First-principles data

InAuLi2 (space group F-43m) by r2SCAN → volume 17.0 Å³ per atom [measured: volume = 16.90 Å³/atom (diffraction)]
Y4As3Se (space group Pm-3m) by phonons alone in r2SCAN, at 300 K → mean free path of electrons at 300 K in r2SCAN 14.3 nm
BaSrTi2O6 (space group R3m) by r2SCAN → hydrostatic piezoelectric coefficient 29.3 pC/N, least principal strain coefficient in a field along the polar axis 5.9 pC/N, largest piezoelectric shear coefficient 338.8 pC/N, largest coupling of a shear thickness vibration 74.0 %
Cs4LuSc3O8 (space group P212121), temperature: 300 by Boltzmann equation in PET-MAD, on a structure that the potential relaxed and DFT didn't → mean width of the phonons, as a share of their frequency, at 300 K by the Boltzmann equation in a learned potential 12.7 %